crystal, symmetry, case, theory, result, experimental value
orthorhombic ordered Hf0.75Zr0.25O2, Pmm2, at 6 GPa, DFT (PBEsol), lattice constant a 3.545 Å; lattice constant b 7.089 Å; lattice constant c 5.098 Å; density 9.781 g/cm³; mean distance to the nearest neighbour 2.062 Å; shortest distance from Hf to its first shell of neighbours 2.060 Å, -
cubic PdSi, F-43m, at 12 GPa, r2SCAN meta-GGA, volume 18.0 Å³ per atom, PdSi (Pnma) at ambient pressure: volume = 14.65 Å³/atom (diffraction)